Calculated properties

Fe3CoPtNi (P4mm, tetragonal), Al-for-Fe substitution (AlFe) (next to 4 Co, 4 Fe and 4 Pt), 16.7% Al doping; PBEsol; density of electronic states g(E) within roughly 0.4 eV on either side of the Fermi level: 0.904 states/eV per atom; spin polarisation in the vicinity of the Fermi level: -58.23 %; net spin magnetic moment per cell: 18.31 Bohr magnetons; maximum local spin moment: 2.817 Bohr magnetons
AlBAs2 (R3m), (11-20) surface, 7.4 Å film; HSE06; conduction band minimum below the vacuum level: 4.15 eV
C (carbon) (Fmmm, orthorhombic), freestanding sheet, 3 monolayers; LDA; E_vac − EF: 4.51 eV; vs measured: C (graphene, P63/mmc): work function = 4.31 eV (monolayer, film, 300 K, scanning Kelvin probe microscopy with gold-calibrated tip)
Sc2InAl3N6 (P31m, trigonal), (10-10) face, 4.9 Å thick; PBEsol; γ_surf: 1.70 J m-2
TaNb3N4 (P-6m2, hexagonal); PBE; formation energy per atom: -1.13 eV per atom
In4GaAlP6 (Cm, monoclinic); PBE; average distance from P to its 4 nearest neighbors: 2.515 Å
In2GaAl3As6 (C2/m, monoclinic), neutral Al vacancy defect (VAl) (site 2 of 2), supercell size: 36 atoms, reference: pure elements; r2SCAN+rVV10; defect formation enthalpy ΔHf: 1.20 eV
CaAl2Ge2 (P-3m1, trigonal), (11-20) face, 6.3 Å thick; PBE; density of electronic states g(E) within roughly 0.2 eV on either side of the Fermi level: 0.275 states/eV per atom
β-zirconium chloronitride, freestanding sheet, 1L nanosheet; vdW-DF-C09; conduction band minimum below the vacuum level: 4.87 eV
scotlandite (lead sulphite), (010) face, 8.0 Å thick; HSE06@PBE; calculated minimum vertical band gap: 3.703 eV
NiCu, film with its surfaces parallel to the (100) planes, parent-cubic {111} orientation, thickness of about 8 Å, with replacement of the outermost copper by palladium; PBEsol (remark: doubtful); density of electronic states g(E) within roughly 0.2 eV on either side of the Fermi level: 1.413 states/eV per atom; maximum local spin moment: 0.553 Bohr magnetons
Sc2TaNbO8 (C222, orthorhombic); PBE (remark: doubtful); effective mass of electrons: 0.50 m_e
GaN (R-3m), (11-20) surface, 7.9 Å film; PBEsol; γ_surf: 1.71 J m-2
ZrSc2Ru3P3 (Amm2, orthorhombic); MACE-MPA-0 (machine-learned potential); elastic Debye temperature θD: 470.4 K
SrZrB4C4 (P4/m, tetragonal), Ba-for-Sr substitution (BaSr), 1 of 4 replaced; SevenNet-l3i5 (machine-learned potential); substitutional energy: 1.05 eV
Pb2SnSe3 (P-3m1), (11-20) surface, 6.4 Å film; revTPSS (remark: doubtful: it includes the strain energy of another functional's geometry); γ_surf: 0.53 J m-2